{"compound": "CdHgSSe", "space_group": "P3m1", "system": "-1% biaxial strain in the (0001) plane", "method": "PET-OMAD-S (machine-learned potential)", "remark": "without LO-TO splitting", "highest-frequency Γ mode without LO–TO splitting [cm-1]": 257}
{"compound": "ZrTiS4", "space_group": "P3m1", "system": "[11-20] axis strained uniaxially by +1.5%", "method": "PET-MAD-S 1.6+D3(BJ) (machine-learned potential)", "remark": "without LO-TO splitting", "highest-frequency Γ mode without LO–TO splitting [cm-1]": 376}
{"compound": "SrBaF4", "space_group": "R-3m", "method": "PET-MAD-S 1.6 (machine-learned potential)", "remark": "without LO-TO splitting", "highest-frequency Γ mode without LO–TO splitting [cm-1]": 305}
{"compound": "CaC2-type strontium acetylide", "experiment": "highest zone-centre phonon = 1852 cm⁻¹ (Raman)", "method": "DFT (PBE)", "remark": "without LO-TO splitting", "highest-frequency Γ mode without LO–TO splitting [cm-1]": 1857}
{"compound": "NaCuMgTe2", "space_group": "P-4m2", "method": "PET-OMat-S (machine-learned potential)", "remark": "without LO-TO splitting", "highest-frequency Γ mode without LO–TO splitting [cm-1]": 279}
{"compound": "WMo2ReS8", "space_group": "Pmm2", "method": "GFN1-xTB (tight binding)", "remark": "doubtful: it relaxed to a cell whose proportions differ from the given one's by over 8%; without LO-TO splitting", "highest-frequency Γ mode without LO–TO splitting [cm-1]": 424}
{"compound": "lead dibromide (PbBr2)", "space_group": "Cmce", "method": "DFT-LDA", "remark": "doubtful: a label or description may not fit the structure that was computed; without LO-TO splitting", "highest-frequency Γ mode without LO–TO splitting [cm-1]": 155}
{"compound": "SiTiN2", "space_group": "R-3m", "method": "SevenNet-l3i5 (machine-learned potential)", "remark": "without LO-TO splitting", "highest-frequency Γ mode without LO–TO splitting [cm-1]": 836}